crystal, space group, case, theory, remark, result, experiment
Ga3AlO6, R3, -, PBE0@PBE, -, calculated lowest direct bandgap 5.528 eV, "Al0.5Ga1.5O3 (alloy, monoclinic beta, C2/m): band gap 5.15 eV (film, XPS energy loss onset)"
trigonal magnesium silicon nitride (MgSiN₂), "P3m1, trigonal", -, PBE, -, calculated lowest direct bandgap 1.456 eV, "MgSiN2 (Pna21): smallest direct gap 6.35 eV (film, optical transmittance)"
hexagonal Mn₂CoNiGe₂, "P6̄m2, hexagonal", -, PBEsol, -, cell parameter a 4.026 angstrom; cell parameter along the c axis 5.094 angstrom; mass per unit volume 8.657 g/cm3; mean nearest-neighbour distance 2.393 angstrom, -
orthorhombic Ni₄O₅, "Cmcm, orthorhombic", -, MACE-MPA-0 (machine-learned potential), -, lowest zone-center optical phonon frequency (negative if imaginary) 59.61 cm^-1, -
MgZn3Sn2Si2N8, C2, +1.2% uniaxial strain along [100], PBE, -, average electron effective mass 0.19 mₑ, -
cubic RuCuAl, "F4̄3m, cubic", "+3% biaxial strain in the (111) plane, other dimensions held", PBE, without LO-TO splitting, highest-frequency Γ mode without LO–TO splitting 248 cm^-1, -
tetragonal ordered K₀.₂₅Cs₀.₇₅Br₀.₂₅I₀.₂₅Cl₀.₅, "P4/mmm, tetragonal", +1.5% shear strain between [001] and [100], LDA, -, average electron effective mass 0.44 mₑ, -
CoPt2Ni, P3m1, -3% biaxial strain in the (0001) plane, PBEsol, -, net spin moment 0.77 μB/atom, -